r2SCAN+rVV10 gives a two-dimensional crystal of Ni₃GaTe₂ (No. 194) (1 monolayer) a formation energy per atom of -0.25 eV/atom. BEEF-vdW predicts that Sn substituting for Ga in Mn2ZnGa (P4/mmm) (1 in 8) (remark: doubtful: it includes the strain energy of another functional's geometry) has a substitution energy E_sub of 0.88 eV. r2SCAN gives a substitutional carbon impurity at the nitrogen site in Hf₄InGaN₂ (No. 187) (site fraction 1/8) a DOS within ~0.4 eV of E_F of 0.315 states/eV per atom. HSE06 predicts that the Sn₅Se₆ (010) surface (No. 12) (slab thickness = 18.4 Å) has a computed band gap E_g of 0.00 eV. PBEsol+D3(BJ) gives a two-dimensional crystal of SnSSe (No. 10) (1 monolayer) a computed band gap E_g of 0.98 eV. When SnSSe (alloy, P-3m1) is measured, the band gap is 1.59 eV (nanostructure, diffuse reflectance). r2SCAN predicts that a neutral sodium-site vacancy in Na₂AgCl₃ (No. 139) (30-atom supercell) (remark: doubtful) has a total spin magnetic moment of the cell of 1.001 Bohr magnetons. PBEsol predicts that a substitutional magnesium impurity at the indium site in InCrO₂ (No. 166) (site fraction 1/7) has a DOS within ~0.4 eV of E_F of 0.376 states/eV per atom, a spin polarisation in the vicinity of the Fermi level of 82.53 %, a total spin magnetic moment of the cell of 19.95 Bohr magnetons and a maximum local spin moment of 2.440 Bohr magnetons. r2SCAN+D3(BJ) predicts that a neutral nitrogen-site vacancy (next to 6 Sc) in ordered Sc₀.₅In₀.₅N (No. 47) (24-site supercell, all Δμ = 0 relative to the elemental phases) has a formation energy of 5.01 eV. r2SCAN gives the BaAu₃Ge (100) surface (No. 107) (slab thickness = 4.7 Å) a mean nearest-neighbor separation of 2.667 Å, a film thickness t from the outermost nuclear positions of 2.786 Å and a closest atom–atom distance of 2.501 Å. r2SCAN predicts that the AuSn₃Sb (001) surface (No. 14) (slab thickness = 12.0 Å) (remark: doubtful: it includes the strain energy of another functional's geometry) has an E_surf of 0.36 J/m^2. PBEsol gives W3Ga (Pm-3n) a computed band gap E_g of 0.00 eV. HSE06 predicts that a substitutional gallium impurity at the indium site in ZrRhNiIn (No. 216) (site fraction 1/8) (remark: doubtful: it includes the strain energy of another functional's geometry) has a substitution energy E_sub of -0.37 eV. HSE12+SOC predicts that Ta₄Rh (No. 87) has a computed band gap E_g of 0.00 eV. HSE06 predicts that TaNi₂Al₂Ge (No. 139) has a computed band gap E_g of 0.00 eV. r2SCAN+D3(BJ)-ATM gives Na substituting for Li (site 2 of 3) in Li7TaO6 (R3) (1 in 14) (remark: doubtful: it includes the strain energy of another functional's geometry) a substitution energy E_sub of 1.39 eV. HSE06 predicts that a neutral gallium-on-magnesium antisite defect (next to 12 Mg) in Mg₁₄GaSn (No. 187) (32-site supercell, all Δμ = 0 relative to the elemental phases) (remark: doubtful: it includes the strain energy of another functional's geometry) has a formation energy of -0.40 eV. r2SCAN predicts that Ba₂Mg₂AlGa (No. 74) has an average distance between Al and its 4 nearest neighbours of 2.923 Å. r2SCAN gives the HfZr₃VN₅ (110) surface (No. 107) (slab thickness = 6.7 Å) (remark: not the ground state) a mean nearest-neighbor separation of 2.164 Å, a film thickness t from the outermost nuclear positions of 4.765 Å and a closest atom–atom distance of 1.934 Å. GFN1-xTB (tight binding) gives W₃SnS₇Se (No. 156) (remark: doubtful: it relaxed to a cell whose proportions differ from the given one's by over 8%) a DOS within ~0.4 eV of E_F of 0.052 states/eV per atom. HISS predicts that a two-dimensional crystal of SnGeTe₃ (No. 162) (3L) has a DOS within ~0.2 eV of E_F of 0.282 states/eV per atom. PBEsol gives the IrSbAs (001) surface (No. 14) (slab thickness = 8.8 Å) a work function of 4.74 eV. HSE06 gives a neutral zinc-site vacancy in SrPt₄ZnSb (No. 2) (42-site supercell, all Δμ = 0 relative to the elemental phases) (remark: doubtful: it includes the strain energy of another functional's geometry) a formation energy of 1.45 eV. Stillinger-Weber (force field) predicts that Zn₈Se₄TeS₃ (No. 160) has an elastic-constant Debye temperature T_D of 306.3 K. TM predicts that a slab cut parallel to the (001) plane of trinickel phosphide (roughly 10 Å in thickness, outermost Ni sites occupied by Pt) has a work function of 4.60 eV. PBEsol gives Si substituting for As in Cs2Sr2PAs (P4mm) (12.5% Si) (remark: doubtful: differences from other cells or methods may come from unequal k-meshes, smearings or other settings) a maximum local spin moment of 0.430 Bohr magnetons. r2SCAN gives gallium monophosphide (No. 136) a mean atomic volume of 21.4 Å³ per atom. When GaP (F-43m) is measured, the volume is 20.24 Å³/atom (diffraction). r2SCAN+D3(BJ) predicts that a two-dimensional crystal of DySBr (No. 59) (2L) has a CBM depth below vacuum of 6.00 eV. PBEsol gives the RhCoP (100) surface (No. 129) (slab thickness = 3.5 Å) a DOS within ~0.2 eV of E_F of 1.002 states/eV per atom, a spin polarisation in the vicinity of the Fermi level of -43.94 % and a maximum local spin moment of 0.721 Bohr magnetons. PBEsol gives the (10-10) surface of Ti5Ta (P-62m) (4.3 Å film) a computed band gap E_g of 0.00 eV. HSE03 predicts that the GdCu₂Ge₂ (100) surface (No. 139) (slab thickness = 4.0 Å) (remark: doubtful: it includes the strain energy of another functional's geometry) has an E_surf of 1.39 J/m^2. rev-vdW-DF2 gives Al₂Se₅ (No. 9) an electron effective mass m* of 0.30 m₀. r2SCAN+D3(BJ) predicts that the Ti₂Cu₃Al (101̄0) surface (No. 194) (slab thickness = 12.8 Å) (remark: doubtful: it includes the strain energy of another functional's geometry) has an E_surf of 2.41 J/m^2.